Simulation summary

ScGaAlN3 [Cc] by SevenNet-0+D3(BJ) (machine-learned potential) -> atomic volume 11.9 Å³ per atom
ordered MnSe₀.₅Te₀.₅ [No. 187] by DFT (PBEsol) -> length of lattice vector a 3.811 Å, cell parameter along the c axis 6.236 Å, ρ_calc 6.701 g/cm³, ⟨dNN⟩ 2.661 Å
RbAu3Se2 [P-3m1] by DFT (PBEsol) -> electron effective mass m* 0.30 m₀
Hf₃V₂N₅ [No. 166], using the Hf₃Ti₂N₅ cell parameters by DFT (PBE) -> ⟨dNN⟩ 2.198 Å, ⟨dNN⟩ (V site, 6-fold coordination) 2.159 Å
YZn₂ [No. 227] by DFT-LDA -> atomic volume 17.1 Å³ per atom
diamond cubic silicon [No. 227] by WC -> calculated bandgap 0.48 eV [experiment: band gap = 1.11 eV (diamond, 298 K)]
ZrNiSi₂ [No. 123] by DFT (PBE) -> heat of formation -0.48 eV per atom
SnSi₂Ge₃ [No. 156] by revPBE (remark: doubtful: the gap is so narrow that the bands may be crossed or inverted) -> calculated Eg^dir 0.041 eV
PtCoGeSi [No. 6] by AM05 -> electronic density of states near the Fermi level (within about 0.2 eV) 0.261 states/eV per atom
Ge₃Si₁₁ [No. 160] by SevenNet-l3i5 (machine-learned potential) (remark: without LO-TO splitting) -> highest Γ-point phonon frequency 443 cm⁻¹
CdI2-type magnesium iodide [No. 164], under biaxial strain of +1.6% in the (0001) plane by r2SCAN+D3(BJ) -> out-of-plane strain ε⊥ for the (0001) orientation -0.918 %
lead iron tantalate (Pb₂FeTaO₆) [No. 123], under biaxial strain of +2.4% in the (001) plane by DFT-LDA (remark: not the ground state) -> magnetic moment 0.33 μ_B/atom
TiNbO4 [Cmmm], +3% biaxial strain in the (001) plane by DFT (PBE) -> electronic density of states near the Fermi level (within about 0.2 eV) 0.485 states/eV per atom
ordered Mg₀.₅Zn₀.₅Se [No. 160] by DFT (PBEsol) -> ρ_calc 4.242 g/cm³, ⟨dNN⟩ 2.482 Å, length of lattice vector a 4.082 Å, cell parameter along the c axis 40.29 Å, ⟨dNN⟩ (Se site, 4-fold coordination) 2.507 Å
Sr₃NCl₃ [No. 221] by DFT (PBEsol) -> compression modulus 47 GPa
ordered MgS₀.₅Se₀.₅ [No. 156] by PET-OMat-S (machine-learned potential) -> compression modulus 49 GPa
NbZn₃ [No. 221], using the MnZn₃ cell parameters by MACE-MPA-0 (machine-learned potential) -> G_VRH 103.8 GPa, polycrystalline Young's modulus (Hill) 269.9 GPa, C11 307.4 GPa, C12 183.1 GPa, C44 146.3 GPa, Poisson's ratio (Hill) 0.300
TiGe2 [I4/mmm] by optB88-vdW -> atomic volume 16.9 Å³ per atom [experiment: TiGe2 (Fddd): volume = 15.97 Å³/atom (diffraction)]
Bi₂Sb₄Se₃Te₆, 2D sheet, strained +2% along both in-plane axes by r2SCAN meta-GGA -> E_vac − E_CBM 4.72 eV
corundum-type gallium oxide, pressure: 6 GPa by DFT (PBEsol) -> dilatation ΔV/V -2.545 %
Sc2InN3 [I4/mmm] by DFT-LDA -> calculated Eg^dir 0.394 eV
CsKAgBiBr₆ [No. 216], under biaxial strain of +1.5% in the (110) plane by DFT (PBEsol) -> atomic volume 35.2 Å³ per atom
ZnMn₂S₄ [No. 227] by DFT (PBEsol) -> magnetic moment 0.57 μ_B/atom
Ni₃Sb [No. 194], under biaxial strain of +0.5% in the (0001) plane by DFT (PBEsol) -> minimum optical phonon frequency ω_min at the Γ point (imaginary modes negative) 101.5 cm⁻¹